DFT results

Task: estimate the r²SCAN result for MgCd3STe3 (R3m).
Answer: calculated maximum gap around the Fermi energy 0.943 eV and calculated E_gap (HOMO-LUMO) 0.943 eV

Q: What does HSE06 give for weberite-type Ag2CoAlF7?
A: The calculated maximum gap around the Fermi energy is 3.098 eV and the highest spin magnetic moment among all atomic sites is 2.739 μB.

Q: What does DD-RSH-CAM give for Hf3 O8 Zr1 (Pm, monoclinic)?
A: The calculated maximum gap around the Fermi energy is 5.707 eV and the calculated E_gap (HOMO-LUMO) is 5.707 eV.

Task: estimate the DD-RSH-CAM result for a neutral chlorine vacancy in Cl1 H1 S1 Zr1 (R3m, rhombohedral) (28-atom host supercell) (remark: doubtful).
Answer: calculated maximum gap around the Fermi energy 1.131 eV

Q: What does HSE06 give for potassium on the titanium site in columbite titania (1 out of 8)?
A: The calculated maximum gap around the Fermi energy is 2.453 eV, the calculated E_gap (HOMO-LUMO) is 2.453 eV, the total spin magnetic moment of the cell is 3 μB and the highest spin magnetic moment among all atomic sites is 0.842 μB.
When TiO2 (Pbcn) is measured, the band gap is 3.18 eV (powder, nanostructure, valence-loss EELS and UV-VIS diffuse reflectance).

Q: What does SCAN+rVV10 give for a neutral indium vacancy in Al5 As5 In1 P1 (P3m1, trigonal) (48-atom host supercell) (remark: doubtful: the moment doesn't fit the electron count, so bands are partly filled on this k-mesh)?
A: The calculated maximum gap around the Fermi energy is 0.972 eV and the calculated E_gap (HOMO-LUMO) is 0.000 eV.

Task: estimate the HISS result for a neutral barium vacancy in Ba1 Ge1 O5 Zr1 (C2/c, monoclinic) (32-atom host supercell).
Answer: calculated maximum gap around the Fermi energy 3.422 eV, calculated E_gap (HOMO-LUMO) 2.697 eV, total spin magnetic moment of the cell 2 μB and highest spin magnetic moment among all atomic sites 0.526 μB

Task: estimate the HSE06 result for a neutral tin antisite on the zinc site in Se2 Sn1 Zn1 (Pmmn, orthorhombic) (32-atom host supercell).
Answer: calculated maximum gap around the Fermi energy 0.673 eV and calculated E_gap (HOMO-LUMO) 0.673 eV

Q: What does SCAN+rVV10 give for a neutral In-on-Zn antisite in ZnInAlO4 (Cmcm) (28-atom cell)?
A: The calculated maximum gap around the Fermi energy is 1.891 eV and the calculated E_gap (HOMO-LUMO) is 0.000 eV.

Task: estimate the HSE06 result for cobalt on the gallium site in wolframite-type gallium orthotantalate (1 out of 4).
Answer: calculated maximum gap around the Fermi energy 3.946 eV and calculated E_gap (HOMO-LUMO) 3.946 eV
In experiments on undoped GaTaO4 (P2/c), the band gap is 4.61 eV (powder, diffuse reflectance).

Q: What does SCAN+rVV10 give for Ga1 N8 Sc1 Y6 (P2/m, monoclinic)?
A: The calculated maximum gap around the Fermi energy is 0.736 eV and the calculated E_gap (HOMO-LUMO) is 0.736 eV.

Q: What does r2SCANh give for As substituting for Sb in Ca2ScSbO6 (P21/c) (1 in 4)?
A: The calculated maximum gap around the Fermi energy is 5.169 eV and the calculated E_gap (HOMO-LUMO) is 5.169 eV.

Q: What does RS-DDH give for Cd3 Se4 Sn1 (I-42m, tetragonal)?
A: The calculated maximum gap around the Fermi energy is 1.738 eV and the calculated E_gap (HOMO-LUMO) is 1.738 eV.

Task: estimate the r2SCAN+rVV10 result for iron on the chromium site in Ba1 Cr1 S2 (P4/nmm, tetragonal) (1 out of 8).
Answer: calculated maximum gap around the Fermi energy 0.468 eV and calculated E_gap (HOMO-LUMO) 0.468 eV

Q: What does DD-RSH-CAM give for As substituting for O in Li6CoO4 (P42/nmc) (1 in 16) (remark: doubtful)?
A: The calculated maximum gap around the Fermi energy is 2.437 eV.

Q: What does HSE06 give for a neutral germanium antisite on the tellurium site (site 2 of 3) in Ge7 S2 Se2 Te3 (Cm, monoclinic) (56-atom host supercell)?
A: The calculated maximum gap around the Fermi energy is 0.249 eV and the calculated E_gap (HOMO-LUMO) is 0.000 eV.

Task: estimate the HSE06 result for chalcopyrite copper gallium disulfide.
Answer: calculated maximum gap around the Fermi energy 2.184 eV and calculated E_gap (HOMO-LUMO) 2.184 eV
In experiments on it, the band gap is 2.4 eV (chalcopyrite, 300 K).

Q: What does HSE06 give for boron on the aluminum site (site 2 of 4) in Al4 Ga1 In3 P8 (P3m1, trigonal) (1 out of 12)?
A: The calculated maximum gap around the Fermi energy is 1.503 eV and the calculated E_gap (HOMO-LUMO) is 1.503 eV.

Q: What does TASK give for Cl6 Na2 Sn1 Sr1 (R3, rhombohedral)?
A: The calculated maximum gap around the Fermi energy is 5.136 eV and the calculated E_gap (HOMO-LUMO) is 5.136 eV.

Q: What does r²SCAN give for a neutral potassium vacancy (site 1 of 2) in Bi1 K2 S4 Y1 (P2/m, monoclinic) (32-atom host supercell)?
A: The calculated maximum gap around the Fermi energy is 2.471 eV and the calculated E_gap (HOMO-LUMO) is 0.000 eV.

Task: estimate the HSE06 result for NaLaTi2O6 (sodium lanthanum titanate) (R3, rhombohedral).
Answer: calculated maximum gap around the Fermi energy 3.815 eV and calculated E_gap (HOMO-LUMO) 3.815 eV

Q: What does PBEsol give for Zr substituting for Ni in ilmenite NiTiO3 (R-3) (1 in 8) (remark: not the ground state)?
A: The calculated maximum gap around the Fermi energy is 0.671 eV and the calculated E_gap (HOMO-LUMO) is 0.000 eV.

Task: estimate the HSE12 result for neutral copper at an interstitial site in Ag1 Cr3 O8 (P-1, triclinic) (36-atom host supercell) (remark: doubtful).
Answer: calculated maximum gap around the Fermi energy 1.858 eV

Task: estimate the HSE06 result for Zr substituting for Sc in ScSi2TaO8 (I-4) (1 in 4) (remark: doubtful: the k-mesh, or the interpolation on it, may be too coarse).
Answer: calculated maximum gap around the Fermi energy 4.619 eV

Q: What does DD-r2SCANH give for CaGeO3 perovskite (Pnma)?
A: The calculated maximum gap around the Fermi energy is 5.011 eV and the calculated E_gap (HOMO-LUMO) is 5.011 eV.

Task: estimate the PBEsol result for bismuth on the zinc site in ilmenite-type zinc metatitanate (1 out of 8).
Answer: calculated maximum gap around the Fermi energy 2.453 eV and calculated E_gap (HOMO-LUMO) 0.000 eV
Measurements on undoped ZnTiO3 (R-3) find a band gap of 3.1 eV.

Task: estimate the HSE06 result for a neutral indium vacancy in InAs (indium(III) arsenide) (P42/mnm, tetragonal) (32-atom host supercell).
Answer: calculated maximum gap around the Fermi energy 0.477 eV and calculated E_gap (HOMO-LUMO) 0.000 eV
Experimentally, undoped InAs (sphalerite, F-43m) has a band gap of 0.36 eV (at Γ).

Task: estimate the PBEsol result for a neutral selenium interstitial in Mg1 Se2 Te4 Zn5 (P3m1, trigonal) (36-atom host supercell).
Answer: calculated maximum gap around the Fermi energy 0.317 eV and calculated E_gap (HOMO-LUMO) 0.317 eV

Task: estimate the HSE06 result for arsenic on the silicon site (site 4 of 5) in C1 Si4 (C2, monoclinic) (1 out of 32).
Answer: calculated maximum gap around the Fermi energy 0.899 eV and calculated E_gap (HOMO-LUMO) 0.000 eV
When Si0.8C0.2 (alloy, amorphous) is measured, the band gap is 2.0 eV (film, plasma-deposited from SiH4 and C2H4).

Task: estimate the DD-RSH-CAM result for phosphorus on the sulfur site (site 1 of 3) in Al1 Be1 La3 S7 (P63, hexagonal) (1 out of 28).
Answer: calculated maximum gap around the Fermi energy 1.678 eV, calculated E_gap (HOMO-LUMO) 1.122 eV, total spin magnetic moment of the cell 1 μB and highest spin magnetic moment among all atomic sites 0.318 μB

Q: What does HSE06 give for a neutral zinc antisite on the tellurium site (site 3 of 3) in Mg1 S3 Te3 Zn5 (P3m1, trigonal) (36-atom host supercell)?
A: The calculated maximum gap around the Fermi energy is 0.253 eV, the calculated E_gap (HOMO-LUMO) is 0.000 eV, the total spin magnetic moment of the cell is 1.986 μB and the highest spin magnetic moment among all atomic sites is 0.234 μB.

Task: estimate the evGW0@PBEsol result for RbAuZnS2 (C2/m).
Answer: calculated maximum gap around the Fermi energy 2.873 eV and calculated E_gap (HOMO-LUMO) 2.873 eV